DFT results

dehydroxylated pyrophyllite (Al2Si4O11) [P-1]
functional: rVV10
volume: 13.2 Å³/atom
measured: volume = 13.06 Å³/atom (diffraction)

ordered AlAs$_{0.5}$Sb$_{0.5}$ [P-4m2, tetragonal], +2.4% biaxial strain in the (001) plane
functional: PBEsol
remark: without LO-TO splitting
highest zone-center phonon: 341 cm-1

B$_{6}$Sb$_{5}$P [P31m, trigonal]
functional: PBEsol
bulk modulus: 115 GPa

MoAl$_{4}$ [I4/m, tetragonal]
functional: MACE-MPA-0 (machine-learned potential)
lowest optical phonon at the zone centre (negative if imaginary): 181.8 cm⁻¹

Hf$_{2}$MnIr [I4/mmm, tetragonal]
functional: MACE-MPA-0 (machine-learned potential)
volume: 16.7 Å³/atom

BaSrAuBi [F-43m, cubic]
functional: PBEsol
remark: doubtful
mean electronic relative permittivity: 28.05
long-wavelength refractive index (mean over directions): 5.296

Al$_{5}$Bi$_{2}$AsSe$_{3}$ [Pmm2, orthorhombic]
functional: r2SCAN
hole mass (harmonic mean over directions): 0.253 m_e
energy of mixing from Al5As3Se3 and Al5Bi3Se3 in the Pmm2 structure: 18.68 meV/atom

ordered Pd$_{2}$Ge$_{0.5}$Si$_{0.5}$ [P4/mmm, tetragonal]
functional: PET-OMat-S (machine-learned potential)
elastic constant C44: 46.37 GPa
Poisson's ratio (Hill average): 0.368
longitudinal speed of sound in a polycrystal: 4.664 km/s
transverse speed of sound in a polycrystal: 2.132 km/s
elastic Debye temperature: 282.2 K

PdIn$_{2}$ [R-3m, rhombohedral]
functional: PBEsol
density of states within about 0.2 eV of the Fermi level: 0.383 states/eV per atom
mean Fermi velocity: 8.830 10⁵ m/s

Ba$_{2}$CaZnO$_{4}$ [Cmmm, orthorhombic]
functional: PBEsol
volume: 17.1 Å³/atom

zinc-blende BeO, at 2 GPa
functional: vdW-DF3-opt1
volume: 6.8 Å³/atom
measured: BeO (P63mc) at ambient pressure: volume = 6.90 Å³/atom (diffraction)

Pd4InGaAl4 [C2/m]
functional: HISS
volume: 16.6 Å³/atom

ordered Ba$_{0.2}$Sr$_{0.6}$Ca$_{0.2}$O [Cm, monoclinic]
functional: r2SCAN
highest zone-centre vibration of the computed cell: 379.9 cm⁻¹

PtPdSe4 [C2/m], -1.5% biaxial strain in the (100) plane
functional: vdW-DF-cx
density of states within about 0.2 eV of the Fermi level: 0.353 states/eV per atom

LiSeAsS [Pm, monoclinic]
functional: rev-vdW-DF2
volume: 20.8 Å³/atom

wurtzite BP [P6$_{3}$mc, hexagonal], -0.8% uniaxial strain along [11-20]
functional: CAM-B3LYP
computed band gap: 4.67 eV
measured: unstrained BP (F-43m): band gap = 2.0 eV (300 K)